Computed values

According to DFT (r2SCAN), BaPt2As (space group I-42d) has an atomic volume of 28 Å³/atom. According to r2SCAN+D3(BJ)-ATM, Li10Zn4O9 (space group P42/nmc) (+1% biaxial strain in the (001) plane) has an atomic volume of 9 Å³/atom. According to DFT (LDA), monoclinic As1 Cl2 F1 (space group Cm, monoclinic) (remark: doubtful: it relaxed to a cell whose proportions differ from the given one's by over 8%) has an atomic volume of 22 Å³/atom. At the rigid-ion Morse (force field) level, monoclinic Mg1 O2 Zn1 (space group C2/m, monoclinic) (under an applied pressure of 8 GPa) shows an atomic volume of 9 Å³/atom. According to DFT-PBEsol, gamma-MgH2 (space group Pbcn) has an atomic volume of 10 Å³/atom. Experiment gives MgH2 (P42/mnm) a volume of 10.27 Å³/atom (diffraction). According to r2SCAN+D3(BJ), rhombohedral Se3 Zn4 (space group R-3m, rhombohedral) has an atomic volume of 19 Å³/atom. At the DFT-PBEsol level, tetragonal Cd2 Hg1 Te3 (space group I4/mmm, tetragonal) shows an atomic volume of 27 Å³/atom. According to DFT-PBEsol, monoclinic Ba2 In1 Te4 (space group P21/m, monoclinic) has an atomic volume of 37 Å³/atom. At the optB86b-vdW level, AlB2 (space group P6/mmm) (+3% uniaxial strain along [11-20]) shows an atomic volume of 9 Å³/atom. According to DFT-PBEsol, rhombohedral As1 Ga1 S1 Zn1 (space group R3m, rhombohedral) (under biaxial strain of +1.6% in the (0001) plane) has an atomic volume of 22 Å³/atom. According to DFT (r2SCAN), triclinic Cd2 Hg1 S1 Te4 Zn2 (space group P1, triclinic) has an atomic volume of 30 Å³/atom. According to N12, Ir4Fe (space group R-3m) has an atomic volume of 14 Å³/atom. According to DFT (r2SCAN), cubic zirconium dodecaboride (space group Fm-3m, cubic) has an atomic volume of 8 Å³/atom. Measurements on it find a volume of 7.82 Å³/atom (293 K, diffraction). At the DFT (LDA) level, tetragonal Ag3 Nb1 (space group P4/nmm, tetragonal) (-1% uniaxial strain parallel to [001]) shows an atomic volume of 16 Å³/atom. According to MACE-MPA-0 (machine-learned potential), stannite Cu2CdSnTe4 (+3% uniaxial strain parallel to [100]) has an atomic volume of 31 Å³/atom. At the PET-OMat-S (machine-learned potential) level, hexagonal Cu6 Ti1 Y2 (space group P6/mmm, hexagonal) shows an atomic volume of 17 Å³/atom. According to r2SCAN+rVV10, trigonal Hf2 Mo1 Se3 Te3 (space group P3m1, trigonal) has an atomic volume of 26 Å³/atom. According to PET-OMat-S (machine-learned potential), orthorhombic Al2 Cu1 Ni1 (space group Imm2, orthorhombic) (under biaxial strain of +1% in the (001) plane) has an atomic volume of 13 Å³/atom. At the DFT-PBEsol level, orthorhombic F1 Nb1 O7 Sb1 Ta1 (space group Amm2, orthorhombic) shows an atomic volume of 12 Å³/atom. According to PET-OMAD-S (machine-learned potential), Cd3GeS3Te (space group Amm2) has an atomic volume of 25 Å³/atom. According to DFT-PBEsol, orthorhombic Co3 Mn1 Pd1 (space group Imm2, orthorhombic) (under biaxial strain of -2.4% in the (010) plane) (remark: doubtful) has an atomic volume of 11 Å³/atom. According to DFT-PBEsol, trigonal Fe2 In3 (space group P-3m1, trigonal) has an atomic volume of 18 Å³/atom. At the MACE-MPA-0 (machine-learned potential) level, hexagonal Pd3 Sn1 (space group P63/mmc, hexagonal) shows an atomic volume of 17 Å³/atom. As measured, Pd3 Sn1 (Pm-3m) has a volume of 15.71 Å³/atom (diffraction). According to HSEsol, LiMgBN2 (space group I-4m2) has an atomic volume of 12 Å³/atom. At the PET-OMat-S (machine-learned potential) level, orthorhombic Co1 Cu3 Hf4 (space group Pmm2, orthorhombic) shows an atomic volume of 17 Å³/atom. According to rVV10, triclinic C6H14N4O4S2 (space group P-1, triclinic) has an atomic volume of 10 Å³/atom. As measured, it has a volume of 10.85 Å³/atom (300 K, diffraction). At the DFT-PBEsol level, orthorhombic Ag2 Mg1 Se4 Te1 (space group Imma, orthorhombic) (under biaxial strain of +0.5% in the (010) plane) shows an atomic volume of 22 Å³/atom. According to PET-MAD-S 1.6 (machine-learned potential), monoclinic Al1 Ga1 N2 (space group Cm, monoclinic) (under biaxial strain of -1.6% in the (001) plane) has an atomic volume of 11 Å³/atom. According to rev-vdW-DF2, B1 magnesium oxide has an atomic volume of 9 Å³/atom. In the lab, it shows a volume of 9.44 Å³/atom (diffraction). According to PET-OMat-S (machine-learned potential), orthorhombic Nb1 O5 Ta1 (space group Pmc21, orthorhombic) has an atomic volume of 18 Å³/atom. At the rev-vdW-DF2 level, Re3Se2Te4 (space group P-6m2) shows an atomic volume of 25 Å³/atom. According to r2SCAN+D3(BJ), triclinic C18H10F2N2Se4 (space group P-1, triclinic) has an atomic volume of 11 Å³/atom.